[PBE+D3(BJ)] WS2 (tungsten disulfide), 2D sheet, parallel bilayer, S-on-S stacking: ionization energy = 5.50 eV
[HSE06] BiSbSTe2, 2D sheet, parallel bilayer, Te-on-Te stacking: calculated energy band gap = 0.85 eV
[PBEsol] RbAuTe (Pmma): lattice parameter a = 5.745 Å, cell length b = 5.138 Å, c = 7.215 Å, density = 6.394 g cm⁻³, mean distance to the closest neighbouring atom = 2.947 Å, average distance d_avg from Rb to the 12 nearest atoms = 3.837 Å [expt.: a = 5.936, b = 5.078, c = 7.205 Å (diffraction, on the paper's own axes)]
[PBE+D3(BJ)] trigonal CuInO2 (copper indium oxide) (P3m1, trigonal): D(E) averaged from about 0.4 eV below to about 0.4 eV above E_F = 0.377 states/eV per atom
[r2SCAN+rVV10] BiSbSe3, 2D sheet, 2L, θ = 180°, Se atop Se (remark: doubtful): electron affinity (EA) = 4.87 eV
[PBE] wurtzite aluminum antimonide (P63mc, hexagonal): m_e* = 0.15 m_0 [expt.: AlSb (F-43m): electron mass = 0.39 m_e (300 K)]
[r2SCAN] hexagonal TaVC2 (P-6m2, hexagonal): magnetic moment = 0.37 μB/atom
[PET-OMat-S (machine-learned potential)] monoclinic Zr2NbNiSi4 (Pm, monoclinic): θ_D from the mean sound velocity = 445.4 K
[SevenNet-l3i5+D3(BJ) (machine-learned potential)] Bi2Se3 (bismuth selenide), 2D sheet, 2L, θ = 0°, Se aligned over a deeper Se atom: interlayer binding energy of the bilayer = 0.385 J/m2
[PET-OMat-S (machine-learned potential)] cubic ZrPtGe (F-43m, cubic): Hill-averaged shear modulus G_H = 56.54 GPa, VRH Young's modulus = 149.6 GPa, second-order elastic constant C11 = 196.9 GPa, second-order elastic constant C12 = 113.2 GPa, second-order elastic constant C44 = 69.12 GPa
[RPBE] rhombohedral BaSrMnWO6 (R-3m, rhombohedral), 2/2 superlattice: maximum local spin moment = 3.839 Bohr magnetons
[r2SCAN+D3(BJ)] orthorhombic In3Ga3P2As2Sb2 (Pmm2, orthorhombic), 1/1 superlattice (remark: doubtful: it includes the strain energy of another functional's geometry): formation energy per atom = -0.29 eV per atom